Simulation summary

Within HSE06@PBE, a 2D slab of GeBiSbTe4 (+0.5% in-plane biaxial strain) (remark: doubtful) is found to have an electron affinity of 4.84 eV.
Within revPBE, NiCu [P-6m2, No. 187] (remark: doubtful: it includes the strain energy of another functional's geometry) is found to have an energy relative to the P4/mmm structure of -31.78 meV/atom.
ordered Ge0.1Si0.9 [R3m, No. 160] was studied in PBEsol (remark: doubtful: it includes the strain energy of another functional's geometry), where its formation energy equals 0.01 eV per atom.
Within r²SCAN, PbSnSTe [Pmm2] (-1% biaxial strain in the (001) plane) is found to have a volume of 30.8 Å³ per atom.
In the lab, unstrained AuBr (P42/ncm) shows a volume of 28.02 Å³/atom (diffraction). P-AuBr (biaxially strained by -1.6% in the (001) plane) was studied in PBE+D3(BJ), where its volume equals 27.0 Å³ per atom.
Within PBE, Ta3SnS6 [P63/mcm, No. 193] (biaxially strained by +2% in the (11-20) plane) is found to have a density of states within about 0.4 eV of the Fermi level of 0.259 states/eV per atom.
Within HSE06@PBE, InGa3Al2As6 [P3m1, No. 156] is found to have a calculated band gap of 1.04 eV.
Experiment gives W0.5Mo0.5S2 (alloy, P63/mmc) at ambient pressure a smallest direct gap of 1.86 eV (300 K, A exciton transition energy, exciton binding not added). ordered W0.5Mo0.5S2 [P-6m2, No. 187] (P = 1 GPa) was studied in PBEsol, where its calculated smallest direct gap equals 1.589 eV.